Hf3SnS5Se3 in P3m1, no. 156 by r2SCAN -> CBM effective mass 0.53 m_0
NbF4 in I4/mmm, no. 139, +1% biaxial strain in the (001) plane by LDA -> electronic density of states near the Fermi level (within about 0.2 eV) 0.650 states/eV per atom, E_strained − E_unstrained 2.925 meV per atom, average in-plane normal stress (+ tensile, − compressive) 3.725 GPa
LaPd2Zn2 in I4/mmm by MACE-MPA-0 (machine-learned potential) -> elastic stiffness constant C44 22.72 GPa, Poisson's ratio νH in the Hill approximation 0.388, longitudinal wave speed cL in a polycrystal 3.549 km/s, transverse elastic wave velocity in the polycrystal 1.516 km/s, elastic-constant Debye temperature TD 188.3 K
Hf2Ti2Cr3N7 in R3m, no. 160, at 12 GPa by TM -> electronic density of states near the Fermi level (within about 0.4 eV) 0.270 states/eV per atom, spin polarization around the Fermi energy -40.02 %, largest local spin magnetic moment μ_spin 2.174 Bohr magnetons
ZrSe2 in R-3m, no. 166 by HSEsol -> calculated VBM–CBM gap 0.83 eV; vs observed: ZrSe2 (P-3m1): band gap 1.2 eV
Pb3MgSe4 in I4/mmm, no. 139 by PBEsol -> atomic volume 26.7 Å^3/atom
FePt6Ni in P4/mmm, no. 123, +4.5% biaxial strain in the (001) plane by EAM (force field) -> atomic volume 14.1 Å^3/atom
ordered Mg0.25Hg0.75S in R3m, no. 160, +2% uniaxial strain along [1-100] by PBEsol -> E_strained − E_unstrained 1.409 meV per atom, longitudinal stress in uniaxial tension (+) or compression (−) 0.959 GPa
ZrVS2 in Pmma, no. 51 by HSE06 -> calculated VBM–CBM gap 0.00 eV
CS2 in P42/mnm, no. 136, at 1.5 GPa by HSE06+D3(BJ) -> CBM effective mass 0.85 m_0
MnFe3Ni12 in P4/mmm by r2SCAN -> transverse elastic wave velocity in the polycrystal 3.524 km/s, elastic-constant Debye temperature TD 526.4 K
CaCoNiGe2 in P42/mmc by HSE06 -> electronic density of states near the Fermi level (within about 0.2 eV) 0.377 states/eV per atom, spin polarization around the Fermi energy 7.80 %, largest local spin magnetic moment μ_spin 1.727 Bohr magnetons
MgHg2S3 in Cc, no. 9 by r2SCAN -> average Mg-site bond length (4 nearest neighbors) 2.447 angstrom
RhB in P63/mmc by PBEsol -> electronic density of states near the Fermi level (within about 0.2 eV) 0.131 states/eV per atom
Ni3Pd in I4/mmm, no. 139 by PBEsol -> density ρ 10.17 g/cm³, mean distance to the closest neighbouring atom 2.535 angstrom, lattice parameter a 3.589 angstrom, unit-cell parameter c 14.33 angstrom, average Pd-site bond length (12 nearest neighbors) 2.536 angstrom
Fe5Al3 in Cmmm, no. 65 by r2SCAN (remark: doubtful: it relaxed to a cell whose proportions differ from the given one's by over 8%; without LO-TO splitting) -> highest optical phonon frequency at Γ 403 cm-1
HgCl2 in Pnma, no. 62, +4.5% biaxial strain in the (100) plane by GLLB-SC -> calculated VBM–CBM gap 5.45 eV; vs observed: unstrained HgCl2 (Pnma): optical gap 4.45 eV (300 K, optical absorption edge)
Hf3Zr3GeSi2 in P-62m, no. 189 by LDA (remark: doubtful) -> electronic density of states near the Fermi level (within about 0.2 eV) 0.617 states/eV per atom
VMoP2 in P63/mmc, no. 194 by PBEsol -> atomic volume 13.5 Å^3/atom
VCo3Pd2 in C2/m, no. 12 by PET-OMat-S (machine-learned potential) -> formation energy per atom -0.03 eV per atom
Ga6BAs7 in R3m, no. 160 by HSE06 -> calculated VBM–CBM gap 0.65 eV
La8AsP3Sb4 in I4/mmm, no. 139 by SCAN+rVV10 -> calculated VBM–CBM gap 0.00 eV
ordered MgS0.25Se0.75 in Amm2, no. 38 by r2SCAN -> calculated lowest direct bandgap 3.343 eV
CaPS3 in R-3 by HSE06+BSE -> binding energy Eb of the lowest-energy direct exciton 0.640 eV, refractive index at λ = 589 nm from the Bethe–Salpeter equation 2.380